AsClF4 [Cmcm]
functional: r2SCAN+D4
enthalpy of formation: -1.9 eV per atom

Co3FeS4 [P-42m, #111]
functional: r²SCAN
enthalpy of formation: -0.4 eV per atom

B4TiZr [P6/mmm, #191]
functional: r²SCAN
cell volume per atom: 9 Å^3/atom

antifluorite K2S
functional: HSE
calculated smallest direct band-gap energy Eg,dir: 3.57 eV

scheelite-type O4PbW
functional: a Pourbaix diagram (r2SCAN+rVV10, with tabulated energies of ions and oxides)
maximum percentage of non-O, non-H atoms lost to dissolution or gas evolution over pH 5 to 9 and potentials of 0.6 to 1 V: 0.0 %
volume of O-bearing solid decomposition products relative to the original material where it is least stable (pH 5 to 9, 0.6 to 1 V): 0.0
worst-case driving force for decomposition in water (5 ≤ pH ≤ 9, 0.6 to 1 V): 0.00 eV per atom
maximum log₁₀ solubility (mol/kg) for pH 5–9 and potentials from 0.6 to 1 V: -7.1

layered perovskite F4K2Mg
functional: r2SCAN+rVV10
cell volume per atom: 14 Å^3/atom

B2CaIr3 [P6/mmm, #191]
functional: GGA-PBE
crystallographic density Dx: 13.11 g/cc
cohesive energy per atom: 6.64 eV per atom
total density of states (TDOS) at EF: 0.17 per eV per atom

Cl2In2O5Ra3 [I4/mmm, #139]
functional: r²SCAN
cell volume per atom: 20 Å^3/atom

GdLaO3 [Pnma, #62]
functional: r²SCAN
net magnetization: 0.0 Bohr magnetons per atom

BBeFe [Pnma, #62], spin-unpolarized
functional: r²SCAN
cell volume per atom: 7 Å^3/atom

NaCaSb [P-62m]
functional: HSE
calculated smallest direct band-gap energy Eg,dir: 1.52 eV

As4CaCo4K [P4/mmm, #123]
functional: r²SCAN
enthalpy of formation: -0.5 eV per atom

moncheite (PtTe2)
functional: r2SCAN+rVV10
crystallographic density Dx: 9.97 g/cc
cohesive energy per atom: 4.14 eV per atom
total density of states (TDOS) at EF: 0.403 per eV per atom
expt.: density 9.8 g/cm³ (CdI2 type, single crystal, slightly Pt-deficient, trace S, hydrostatic weighing)

Nb2RuIr [I4/mmm]
functional: GGA-PBE
net magnetization: 0.0 Bohr magnetons per atom

Cs3CuS2 [R-3c, #167]
functional: r2SCAN+rVV10
cell volume per atom: 38 Å^3/atom

CsV(SO4)2 [P-3]
functional: r²SCAN
cell volume per atom: 15 Å^3/atom

B2LaRh3 [P6/mmm, #191]
functional: the RPA on formation and cohesion (on PBEsol's orbitals)
RPA formation energy: -0.65 eV per atom

In4Pa2Pt5 [R3m, #160]
functional: r²SCAN
crystallographic density Dx: 13.68 g/cc
E_hull (compound itself excluded from the hull): 57 meV/atom
cohesive energy per atom: 5.41 eV per atom
total density of states (TDOS) at EF: 0.84 per eV per atom

wolframite-type NaO8ScW2
functional: r²SCAN
crystallographic density Dx: 6.45 g/cc
cohesive energy per atom: 6.32 eV per atom
expt.: density 6.34 g/cm³ (single crystal)

Sb2O3 [P-3m1]
functional: GGA-PBE
cell volume per atom: 25 Å^3/atom
expt.: Sb2O3 (Fd-3m): volume 17.17 Å³/atom (diffraction)

Mg2Ni3Si-type GaGd2Rh3
functional: r²SCAN
largest atomic magnetic moment: 7.07 μB
μ0M: 1.54 T
absolute DOS spin polarization at EF: 10 %
E(lowest non-FM order) − E(FM): 5 meV per magnetic atom
expt.: ordered moment 7 μB (polycrystal, for Gd, 3 K, VSM saturation magnetisation at 80 kOe)

Ba2RuCl6 [Fm-3m]
functional: GGA-PBE
enthalpy of formation: -1.8 eV per atom

Hf2Ni2Sn [Ama2, #40]
functional: r²SCAN
net magnetization: 0.0 Bohr magnetons per atom

GeLu2O5 [C2/c, #15]
functional: HSE
cell volume per atom: 14 Å^3/atom

As6Sn2Sr5 [Pbam, #55]
functional: r²SCAN
enthalpy of formation: -1.1 eV per atom

Mg2VB6 [R-3m]
functional: GGA-PBE
cell volume per atom: 9 Å^3/atom

B2Be2V2Zr [Cmmm, #65]
functional: r²SCAN
enthalpy of formation: -0.5 eV per atom

Eu2Ir9B6 [P6/mmm]
functional: r²SCAN
G: 129 GPa
Young's modulus: 328 GPa

MgHg2 [I4/mmm], compare: mixture
functional: LDA against the same mixture
LDA decomposition energy (compound minus competing-phase mixture): -25 meV/atom

CuLa2O6Ti [P21/c, #14]
functional: a learned potential, which relaxed it where DFT didn't
relaxed volume (MLIP only): 12.15 Å^3/atom
MLIP formation energy of the MLIP-relaxed structure: -3.118 eV per atom
energy above the convex hull after relaxation with a machine-learned potential alone: -6 meV/atom

FeNa3O2 [C2/m, #12]
functional: r²SCAN
enthalpy of formation: -1.1 eV per atom

Ba2LaNbO6 [C2/m, #12]
functional: r²SCAN
bulk modulus B0: 129 GPa